In the lab, unstrained GeS (Pnma) shows a band gap of 1.59 eV (single crystal, room-temperature absorption).
Q: What does HSE06@PBE give for α-germanium monosulfide (under uniaxial strain of +1% in the [001] direction)?
A: The computed band gap is 1.7 eV.

Q: What does rev-vdW-DF2 give for trigonal GeBi$_{2}$Sb$_{2}$Te$_{7}$ [P3m1]?
A: The computed band gap is 0.2 eV.

Q: What does HSE06 give for GaAl7As8 [P-4m2]?
A: The computed band gap is 2.1 eV.

Task: estimate the MEAM (force field) result for FeCoNi2 [Pmm2].
Answer: lowest optical phonon at the zone centre (negative if imaginary) 146.5 cm⁻¹

Q: What does LAK give for MoB2 [P63/mmc]?
A: The density of states within about 0.2 eV of the Fermi level is 0.170 states/eV per atom.

Task: estimate the PBE result for CoRu3Si4 [Pm].
Answer: density of states within about 0.2 eV of the Fermi level 0.624 states/eV per atom, spin polarisation near the Fermi level -2.78 % and largest spin moment on one atom 0.477 μB

Task: estimate the LAK result for orthorhombic VWC$_{2}$ [Pmm2].
Answer: formation energy -0.1 eV/atom

Task: estimate the RPBE result for a free-standing 2D crystal of HfZrSe$_{3}$Te.
Answer: work function 4.8 eV